Computed values

MACE-MPA-0+D3(BJ) (machine-learned potential) run on In5Ga3Se4S4 (P3m1), neutral Ga vacancy (site 2 of 3), 48-atom cell, from the pure elements finished: defect formation enthalpy ΔHf = 2.85 eV
PBEsol run on Mg3Au2Ag2 (R-3m), (0001) surface, 20.1 Å film (remark: doubtful) finished: E_vac − EF = 3.96 eV
PBEsol run on NiCu5 (Amm2), neutral Cu vacancy (site 1 of 5), 36-atom cell finished: density of electronic states g(E) within roughly 0.4 eV on either side of the Fermi level = 0.557 states/eV per atom
PBEsol+DMFT run on Mo2NbV5 (I4/mmm, tetragonal), neutral vanadium vacancy (Vac(V)) (next to 8 V), supercell of 32 atoms finished: largest long-lived d-shell local moment in the paramagnetic state = 0.589 μB, max. instantaneous d moment = 1.994 μB
HSE06 run on Cd5Se3Te2 (I-4m2), In substituting for Cd (site 3 of 3), 1 in 15 finished: theoretical largest spacing between adjacent energy levels near the Fermi level = 1.038 eV, theoretical E_LUMO − E_HOMO = 0.000 eV; vs experimental value: CdSe0.6Te0.4 (hexagonal, P63mc): band gap 1.55 eV (film, optical absorption)
HISS run on GaPd2Sc2 (Immm, orthorhombic), (0 0 1)-oriented surface, 11.5 Å thick film finished: density of electronic states g(E) within roughly 0.2 eV on either side of the Fermi level = 0.444 states/eV per atom
r2SCAN run on Co2FeNi2Pt5 (P2/m, monoclinic) finished: magnetization M = 1.11 Bohr magnetons per atom
HSE06 run on HgSSn (P3m1, trigonal), (11-20)-oriented surface, 5.9 Å thick film finished: theoretical Eg = 1.79 eV